DFT results

Compound	Symmetry	Case	Method	Remark	Theoretical smallest direct gap [eV]	expt.
ordered PbSe0.5Te0.5	R-3m	-	GGA-PBEsol	-	0.550	PbSe0.5Te0.5 (alloy, Fm-3m): band gap = 0.3 eV (300 K, optical gap)
ordered Hf0.5Ti0.5S2	P-3m1	+2% biaxial strain parallel to (0001), zero out-of-plane strain	HSE	-	1.201	-
LaYO3	P3m1	[0001] axis strained uniaxially by +2%	HSE06@PBE	doubtful	5.986	-
Cd2SnGeO6	R3	-	B3LYP	-	2.567	-
TeSMoO9	Amm2	-	GGA-PBE	-	0.359	-
alpha-Si3N4	P31c	+2% biaxial strain parallel to (0001), zero out-of-plane strain	HSE06@PBE	-	5.819	unstrained Si3N4 (P31c): optical gap = 5.6 eV (powder, diffuse reflectance edge)
BaCaTi2O6	P4/mmm	-	GGA-PBEsol	-	2.084	-
cubic BaTiO3	-	-	B3LYP	-	3.523	band gap = 3.41 eV (thermal gap from high-temperature equilibrium conductivity (above 600 C), conductivity minimum vs PO2)
InAsAlN3	P21	-	r²SCAN	-	1.736	-
Cd3STe2	Cm	at 2 GPa	GLLB-SC	-	0.976	-
AgBiSeTe	R3m	biaxially strained by +1.2% in the (11-20) plane	HSE06@PBE	-	1.507	-
ZrSi5N8	Pm	-	PBE0@PBE	-	4.796	-